N12 gives Cu2Nb (P6/mmm) (remark: doubtful: it includes the strain energy of another functional's geometry) a formation energy of 0.04 eV per atom.

SevenNet-0 (machine-learned potential) predicts that Ga2S3 (I41md) has a formation energy of -0.66 eV per atom. In the lab, Ga2S3 (Cc) shows a formation enthalpy of -516 kJ/mol (298 K, thermochemical tables).

PBEsol gives FeNi5W2 (I4/mmm) a formation energy of 0.02 eV per atom.

PBEsol predicts that YGaCu2O4 (Imm2) has a formation energy of -1.82 eV per atom.